crystal & symmetry & system & method & remark & result & measured \\
\hline
Pb3SnO4 & I4mm & - & DFT-LDA & - & volume 18.8 Å³ per atom & - \\
rocksalt MgS & - & - & r2SCAN meta-GGA & - & volume 17.5 Å³ per atom & volume = 17.61 Å³/atom (diffraction) \\
ordered In0.75Ga0.25N & Pm & +1.5% shear strain between [001] and [010] & GGA-PBEsol & - & mean distance to the nearest neighbour 2.049 Å; shortest distance from N to its first shell of neighbours 1.946 Å; longest distance from N to its first shell of neighbours 2.200 Å & - \\
CsLiClBr & R3m & at 1.5 GPa & HSE06@PBE & - & theoretical band gap 5.37 eV & - \\
demicheleite-(I) (BiSI) & - & -4.5% uniaxial strain along [100] & HSE06@PBE & - & theoretical band gap 2.45 eV & unstrained BiSI (Pnma): band gap = 1.63 eV (band-edge photoluminescence peak at room temperature) \\
PtCrO2 & R-3m & - & GGA-PBEsol & not the ground state & energy of formation -1.36 eV per atom & - \\
NbTaSTe3 & P3m1 & - & DFT-LDA & doubtful: it includes the strain energy of another functional's geometry & energy of formation -0.58 eV per atom & - \\
In2Ga3AlN6 & P3m1 & - & HSE06@PBE & - & theoretical band gap 1.62 eV & - \\
orthorhombic PtSi & Pnma & - & DFT-LDA & doubtful: it includes the strain energy of another functional's geometry & energy of formation -0.72 eV per atom & formation enthalpy = -120 kJ/mol, or -0.62 eV/atom (298.15 K) \\
BaSrHf2O6 & P4/mmm & +2.25% shear strain between [001] and [110] & SevenNet-l3i5 (machine-learned potential) & - & energy relative to the unstrained cell 1.888 meV/atom; shear stress 1.853 GPa & - \\
B2O3 & R-3c & +3% biaxial strain in the (0001) plane & rev-vdW-DF2 & - & volume 10.7 Å³ per atom & unstrained B2O3 (P3121): volume = 9.05 Å³/atom (diffraction) \\
YAl2N3 & P21/m & - & GGA-PBEsol & - & energy of formation -1.32 eV per atom & - \\
Fe3CoMnNi & P4mm & +2.4% shear strain between [001] and [110] & optB88-vdW & doubtful & net moment 0.86 μB per atom & - \\
zincblende TaC & - & - & MS2 & - & volume 13.8 Å³ per atom & TaC (Fm-3m): volume = 11.04 Å³/atom (diffraction) \\
ordered Hg0.5Zn0.5S & P63mc & - & r2SCAN+D3(BJ) & - & bulk modulus 68 GPa & - \\
Pb2SbVO6 & Amm2 & - & GGA-PBEsol & - & density of states within about 0.2 eV of the Fermi level 0.296 states/eV per atom; spin polarisation near the Fermi level 83.37 %; largest spin moment on one atom 1.357 μB & - \\
CoNi3Ge2Si2 & Pm & +2.25% biaxial strain in the (001) plane & DFT-LDA & - & theoretical band gap 0.00 eV & - \\
ZrSiS & P4/nmm & +0.8% biaxial strain in the (110) plane & GGA-PBEsol & - & strain normal to the (110) plane -0.283 % & - \\
La2Ag4TlCd & P4/mmm & +1.8% shear strain between [001] and [110] & GGA-PBE & - & density of states within about 0.2 eV of the Fermi level 0.709 states/eV per atom; energy relative to the unstrained cell 0.395 meV/atom; shear stress 0.260 GPa & - \\
ordered CdS0.5Se0.5 & P-4m2 & - & GGA-PBE & - & volume 27.9 Å³ per atom & - \\
HfFeCoNi & P4mm & - & MACE-MPA-0 (machine-learned potential) & - & bulk modulus 150 GPa & - \\
Y2Sc5GaN8 & P4/mmm & +1% biaxial strain in the (001) plane & GGA-PBEsol & - & energy relative to the unstrained cell 2.766 meV/atom; mean in-plane stress, positive in tension 3.670 GPa & - \\
Ta2V3Si & P63/mmc & +3% biaxial strain in the (0001) plane & r2SCAN meta-GGA & - & lattice constant a 5.069 Å; lattice constant c 8.127 Å; density 9.967 g/cm³; mean distance to the nearest neighbour 2.614 Å; shortest distance from Ta to its first shell of neighbours 2.896 Å; longest distance from Ta to its first shell of neighbours 3.089 Å & - \\
NaSrP & P-62m & +1% biaxial strain in the (0001) plane, other dimensions held & GGA-PBE & - & mean distance to the nearest neighbour 3.043 Å; shortest distance from Na to its first shell of neighbours 2.932 Å; longest distance from Na to its first shell of neighbours 3.588 Å & - \\
NiCl2 & - & nanosheet, +1.2% biaxial strain in its plane & PET-OMat-S (machine-learned potential) & - & lowest optical phonon at the zone centre (negative if imaginary) 155.4 cm⁻¹ & - \\
TlLi3Se2 & Cmme & - & HSE03 & - & theoretical band gap 0.50 eV & - \\
LiLaZrTiO6 & P2/m & - & GGA-PBE & doubtful & hole mass (harmonic mean over directions) 1.661 m_e & - \\
MgSiF6 & P4/mmm & - & GGA-PBEsol & - & hole mass (harmonic mean over directions) 2.456 m_e & - \\
MnZnTe2 & P-6m2 & - & GGA-PBE & - & net moment 1.24 μB per atom & - \\
Bi-IV & - & +1.6% biaxial strain in the (001) plane, other dimensions held & GGA-PBEsol & - & mean distance to the nearest neighbour 3.302 Å; shortest distance from Bi to its first shell of neighbours 3.274 Å; longest distance from Bi to its first shell of neighbours 3.782 Å & - \\
AlNbO4 & P-4m2 & - & optB88-vdW & - & volume 10.1 Å³ per atom & - \\
Ca4SiIBr3 & P-43m & - & DFT-LDA & - & volume 34.9 Å³ per atom & - \\